Computed values

| crystal | symmetry | system | functional | result | expt. |
|---|---|---|---|---|---|
| In2GaAl2As5 | I-4m2 | in the unit cell of In2GaAl2P5 | PBEsol | computed minimum direct energy gap 1.043 eV | - |
| Ba2ScO3F | P4/nmm | in the unit cell of Ba2YO3F | r2SCAN+D3(BJ) | computed minimum direct energy gap 4.367 eV | - |
| Cs2NaRhF6 | Fm-3m | - | HSE06 | computed minimum direct energy gap 4.198 eV | - |
| RbNaZnO2 | C2/c | - | vdW-DF3-opt1 | computed minimum direct energy gap 1.882 eV | - |
| InAl3PAs3 | Pmm2 | - | evGW@r2SCAN | computed minimum direct energy gap 2.204 eV | - |
| Hg2Zn3Se4Te | R3m | at a pressure of 4 GPa | HSE06 | computed minimum direct energy gap 0.755 eV | - |
| cadmium carbodiimide | I-42d | - | optB86b-vdW | computed minimum direct energy gap 2.720 eV | - |
| chalcopyrite copper aluminium ditelluride | - | - | HSE06 | computed minimum direct energy gap 2.200 eV | band gap 2.06 eV (approximate) |
| Ga2Al3N5 | I4/mmm | - | HSE06 | computed minimum direct energy gap 4.277 eV | Ga2Al3N5 (alloy, P63mc): band gap 5.0 eV (film, 10 K, band-edge photoluminescence peak) |
| YScCS | R3m | - | HSE12s | computed minimum direct energy gap 1.012 eV | - |
| AgZn2AlSe4 | I-42m | - | mBJ | computed minimum direct energy gap 2.374 eV | - |
| LiSrSb | P4/nmm | - | r2SCAN+D3(BJ) | computed minimum direct energy gap 1.109 eV | - |
| rhombohedral barium bismuth oxide | - | ε_[0001] = +1.6%, uniaxial | HSE06 | computed minimum direct energy gap 2.077 eV; elastic strain energy 1.679 meV atom⁻¹; applied uniaxial stress (σ > 0 for tension) 2.024 GPa | - |
| MgCdZn2O4 | I-42m | - | DD-RSH-CAM | computed minimum direct energy gap 3.831 eV | - |
| CaHfF6 | Fm-3m | - | r2SCAN+rVV10+SOC | computed minimum direct energy gap 8.102 eV | - |
| BaSrMgB2S6 | Cm | -2% equibiaxial strain in (100) | BLYP+D3(BJ) | computed minimum direct energy gap 1.665 eV | - |
| Sr2ThLi2Se5 | C2/m | in the unit cell of Sr2ThLi2S5 | r2SCAN | computed minimum direct energy gap 1.676 eV | - |
| In2AlN3 | P3m1 | at a pressure of 10 GPa | HSE06 | computed minimum direct energy gap 1.593 eV | - |
| CuLuSe2 | P3m1 | on the lattice of CuGaSe2 | HSE06 | computed minimum direct energy gap 1.449 eV | - |
| BaSe2Te | Cc | - | PBEsol | computed minimum direct energy gap 1.633 eV | - |
| RbBa2O6At | R-3 | - | HSE06 | computed minimum direct energy gap 3.590 eV | - |
| magnesium orthovanadate | Cmce | +1.5% equibiaxial strain in (100) | PBEsol | computed minimum direct energy gap 3.335 eV | unstrained Mg3V2O8 (Cmce): optical gap 3.85 eV (fundamental absorption boundary, optical absorption) |
| InSbS3 | Cmc21 | - | HISS | computed minimum direct energy gap 1.959 eV | - |
| LiTiPtTl | F-43m | - | HSEsol | computed minimum direct energy gap 1.833 eV | - |
| elpasolite caesium silver bismuth chloride | - | -0.8% equibiaxial strain in (001) | HSE06 | computed minimum direct energy gap 3.837 eV | - |
| CdZn3S4 | Pmm2 | - | sX-LDA | computed minimum direct energy gap 2.549 eV | Cd0.25Zn0.75S (alloy, P63mc): band gap 3.2 eV (film, optical absorption) |
| BiAlO3 | R-3 | - | HSE06+D3(BJ) | computed minimum direct energy gap 4.555 eV | - |
| Sc3InAl2N6 | P3m1 | - | HSE06 | computed minimum direct energy gap 2.503 eV | - |
| InGaAl2O6 | R3m | - | RS-DDH | computed minimum direct energy gap 5.109 eV | - |
| copper(I) tetracyanoborate | P-43m | -1.6% equibiaxial strain in (001) | HISS | computed minimum direct energy gap 5.615 eV | - |
| YSi2TaO8 | I-4 | - | WC | computed minimum direct energy gap 3.438 eV | - |
| tetragonal barium dioxide | I4/mmm | under uniaxial strain of -3% in the [100] direction, other dimensions fixed | HSE06 | computed minimum direct energy gap 3.926 eV | - |